PbSiCSn (P3m1) / vdW-DF-C09 / near-Fermi-level density of states (DOS, window half-width ≈ 0.4 eV) 0.358 states/eV per atom
δ-MoN (P6₃mc) / LDA / near-Fermi-level density of states (DOS, window half-width ≈ 0.4 eV) 0.396 states/eV per atom
ordered Sn₀.₅Ge₀.₂₅Si₀.₂₅ (Cm), -0.8% uniaxial strain along [100] / LDA / near-Fermi-level density of states (DOS, window half-width ≈ 0.4 eV) 0.067 states/eV per atom
LaPdFeGe₂ (F222), -1.6% biaxial strain in the (001) plane / PBE / near-Fermi-level density of states (DOS, window half-width ≈ 0.4 eV) 0.764 states/eV per atom / largest atomic spin magnetic moment 2.124 μB
ordered Ta₀.₅Nb₀.₅C (C2/m) / PBEsol / near-Fermi-level density of states (DOS, window half-width ≈ 0.4 eV) 0.339 states/eV per atom
Ti₅Mo₂C₃N₄ (Cm), -3% biaxial strain in the (001) plane / PBE / near-Fermi-level density of states (DOS, window half-width ≈ 0.4 eV) 0.381 states/eV per atom
RuPtIr₄Si₆ (I4̄2m), on the lattice of RuPtNi4Si6 / r²SCAN / near-Fermi-level density of states (DOS, window half-width ≈ 0.4 eV) 0.449 states/eV per atom
NbSiO4 (P2) / BLYP / near-Fermi-level density of states (DOS, window half-width ≈ 0.4 eV) 0.377 states/eV per atom
TiMo₂PtS₈ (P3m1) / PBE+D3(BJ) (remark: doubtful) / near-Fermi-level density of states (DOS, window half-width ≈ 0.4 eV) 0.329 states/eV per atom
LaPrZn₆Si₄ (P6/mmm), +1.2% biaxial strain in the (0001) plane / PBEsol (remark: doubtful) / near-Fermi-level density of states (DOS, window half-width ≈ 0.4 eV) 0.921 states/eV per atom / strain energy per atom 1.993 meV/atom
Co2FeAl (Cmmm), Cmmm order with 67% unlike pairs / LDA / near-Fermi-level density of states (DOS, window half-width ≈ 0.4 eV) 0.455 states/eV per atom / spin polarisation in the vicinity of the Fermi level -3.73 % / largest atomic spin magnetic moment 2.856 μB; vs experiment: CoFe0.5Al0.5 (Pm-3m): ordered moment 2.68 μB (film, 10 nm, for Fe, 300 K, XMCD sum rules)
WTiMo₂Te₈ (Pm) / PBE / near-Fermi-level density of states (DOS, window half-width ≈ 0.4 eV) 0.434 states/eV per atom